MoP2 [C2/m, #12], on the lattice of NbP2 | r²SCAN | wavenumber of the lowest-lying optical phonon at the Brillouin zone centre (negative if imaginary) 166.3 1/cm
OsYGe3 [I4mm, #107] | HSE | mean density of states in a window of roughly ±0.2 eV centred on E_F 0.283 states/eV per atom
ZnTl2Cl2 [I4/mmm] | GGA-PBEsol | electron effective mass m* 0.33 m_e
MoW2Ta2N5 [P3m1, #156], +1.6% uniaxial strain along [0001] | GGA-PBEsol | mean lateral strain ε_lat -0.429 %
YHf2N3 [P-3m1] | HSE | formation enthalpy -1.82 eV/atom
Ti2W3C2N3 [P-6m2] | HSE | formation enthalpy -0.55 eV/atom
Li2BaHfO4 [I-42m] | HSE | crystal density 5.816 g/cm3 | average distance from each atom to its closest neighbor 2.078 Å | cell parameter a 5.548 Å | unit cell dimension c 7.303 Å | mean Hf-site bond distance (CN = 4) 1.958 Å
rocksalt SnTe [Fm-3m, #225], +3% uniaxial strain along [110] | HSE | cell volume per atom 32.4 Å3/atom [measured: unstrained SnTe (Fm-3m): volume = 31.45 Å³/atom (diffraction)]